| Crystal | Space group | System | Functional | Remark | Result | measured |
|---|---|---|---|---|---|---|
| SrRu2Ge2 | I4/mmm | - | LDA | - | volume 18.3 Å³/atom | - |
| TiMnTe4 | No. 164 | biaxially strained by +3% in the (0001) plane | HSE06 | - | largest spin moment on one atom 3.879 μB | - |
| AgAu2Pb | No. 36 | -2.25% (100) biaxial strain, out-of-plane dimension fixed | HSE06 | - | calculated band gap 0.00 eV | - |
| WTiO4 | No. 109 | +2.4% (001) biaxial strain, out-of-plane dimension fixed | r2SCAN+rVV10 | - | calculated band gap 0.00 eV | - |
| Ca2Al3Ga5 | P2 | - | PBEsol | - | formation energy -0.32 eV/atom | - |
| C5H6N2O4 | No. 2 | - | r2SCAN+D3(BJ) | - | calculated smallest direct gap 3.612 eV | - |
| In2AlPAs2 | P3m1 | - | r2SCAN | - | hole mass (harmonic mean over directions) 0.175 m_e | - |
| Pb3STe2 | No. 164 | - | optB88-vdW | - | volume 33.2 Å³/atom | - |
| CH7Ga3O | No. 2 | biaxially strained by -3.6% in the (010) plane | r2SCAN+D3(BJ) | - | hole mass (harmonic mean over directions) 1.017 m_e | - |
| CoAsS (cobalt sulfarsenide) | No. 198 | - | LDA | doubtful: it includes the strain energy of another functional's geometry | energy relative to the Pca21 structure 2.54 meV/atom | - |
| GaPd6Te | No. 123 | - | r2SCAN+SOC | - | density of states within about 0.2 eV of the Fermi level 0.514 states/eV per atom | - |
| CuCr4AlSe8 | No. 216 | - | HSE06 | - | largest spin moment on one atom 3.193 μB | - |
| La4PdO7 | No. 12 | - | PBEsol | - | lattice constant a 13.29 Å; lattice constant b 4.028 Å; lattice constant c 9.231 Å; density 7.128 g/cm³; mean distance to the nearest neighbour 2.218 Å; β of the conventional cell 133.1 ° | a = 13.469, b = 4.026, c = 9.448 Å (diffraction, on the paper's own axes) |
| Sr3PbSn2O9 | No. 164 | - | r2SCAN | - | calculated band gap 0.91 eV | - |
| SrAuAs | No. 187 | - | vdW-DF | - | bulk modulus 51 GPa | - |
| ScSbS | No. 129 | uniaxial strain ε = +3% along [001] | PBEsol | - | calculated band gap 0.00 eV | - |